DFT results

According to DFT-r2SCAN, MnMo3Ru2 in No. 123 has a volume of 15 Å3/atom.
As measured, AgRb2Se4V (Fddd) has a volume of 30.71 Å³/atom (diffraction). According to DFT-r2SCAN, AgRb2Se4V in No. 70 has a volume of 31 Å3/atom.
At the MACE-MPA-0 (machine-learned potential) level, ZrTi3Nb3 in P21/m shows a volume of 18 Å3/atom.
According to DFT-r2SCAN, ScHfRhZn in P4mm has a volume of 18 Å3/atom.
According to WC, MoWO6 in P4mm has a volume of 14 Å3/atom.
At the DFT-PBEsol level, LaPtBi in P63mc shows a volume of 25 Å3/atom.
In the lab, Ta (Im-3m) shows a volume of 18.01 Å³/atom (diffraction). According to DFT (LDA), bcc tantalum has a volume of 17 Å3/atom.
At the DFT-PBEsol level, FeCoNi6B4 in Amm2 shows a volume of 8 Å3/atom.
According to DFT-r2SCAN, Ag2Se8Sn3 in No. 12 has a volume of 26 Å3/atom.
At the DFT (LDA) level, Al5AsInSb5 in No. 6 shows a volume of 28 Å3/atom.
At the DFT-PBEsol level, AgFeRh4Ga2 in P4/mmm shows a volume of 14 Å3/atom.
At the DFT-PBEsol level, KAg3ZrSeS3 in R3m shows a volume of 26 Å3/atom.
At the Stillinger-Weber (force field) level, Cd2SSe4Zn3 in No. 5 shows a volume of 24 Å3/atom.
Measurements on NaO (P-62m) find a volume of 12.48 Å³/atom (diffraction). At the DFT-r2SCAN level, sodium peroxide in No. 64 shows a volume of 13 Å3/atom.
According to DFT-PBEsol, Se5TeZr6 in No. 189 has a volume of 20 Å3/atom.
At the MACE-MPA-0 (machine-learned potential) level, RbBa2BiO5 in Immm shows a volume of 20 Å3/atom.
At the DFT-PBEsol level, BiSbP2 in Pm shows a volume of 24 Å3/atom.
According to DFT-r2SCAN, As2Ti6Zn in No. 189 has a volume of 16 Å3/atom.
According to rVV10, 1T-VSe2 in P-3m1 has a volume of 21 Å3/atom.
As measured, TiCoSn (F-43m) has a volume of 18.08 Å³/atom (diffraction). At the DFT-PBEsol level, TiCoSn in Pnma shows a volume of 16 Å3/atom.
At the DFT-r2SCAN level, Rh4Pd3PtO8 in R-3m shows a volume of 12 Å3/atom.
At the MACE-MPA-0 (machine-learned potential) level, BaGa2Te4 in No. 66 shows a volume of 37 Å3/atom.
According to WC, Bi2KMg2Rb in No. 99 has a volume of 34 Å3/atom.
At the DFT-r2SCAN level, Al3Au4 in No. 139 shows a volume of 16 Å3/atom.
At the PET-MAD-S 1.6 (machine-learned potential) level, BaCuAs in P-6m2 shows a volume of 25 Å3/atom.
Experiment gives Co3Ti (Pm-3m) a volume of 11.80 Å³/atom (diffraction). According to MEAM (force field), L12 Co3Ti in No. 221 has a volume of 12 Å3/atom.
According to DFT-HSE06, La4S5Se3 in No. 1 has a volume of 24 Å3/atom.
According to SevenNet-l3i5 (machine-learned potential), Ba2Nb3O12Ta5 in No. 69 has a volume of 14 Å3/atom.
At the DFT-PBEsol level, NbO5W in No. 129 shows a volume of 14 Å3/atom.
According to r²SCAN+rVV10, CoIn4Pd in No. 123 has a volume of 20 Å3/atom.
According to DFT-PBEsol, HgGePAs in Cc has a volume of 24 Å3/atom.
At the PET-OMAD-S (machine-learned potential) level, AgCu3Ge2S6 in No. 1 shows a volume of 19 Å3/atom.